DFT results

formula	symmetry	system	method	remark	result	experiment
ordered Ga₁.₅Al₀.₅O₃	#8	biaxially strained by +1.6% in the (001) plane, cell otherwise fixed	PBEsol	-	average nearest-neighbour interatomic distance 1.850 angstrom; shortest Ga–X distance (X in the first shell) 1.836 angstrom; maximum first-shell Ga–neighbour separation r_max 2.119 angstrom	-
ordered CsGeCl₁.₅Br₁.₅	#8	under +1.5% shear between [001] and [010]	revPBE	doubtful: the gap is so narrow that the bands may be inverted	direction-averaged hole mass mh (harmonic mean) 0.028 m_0	-
ordered Sr₀.₅Ca₀.₅CuBi₂	#99	-	SevenNet-0 (machine-learned potential)	without LO-TO splitting	highest Γ-point phonon frequency 142 cm-1	-
Zr₃N₄	#227	-	PBE	-	average volume per atom 13.6 Å3/atom	Zr3N4 (I-43d): volume = 10.94 Å³/atom (diffraction)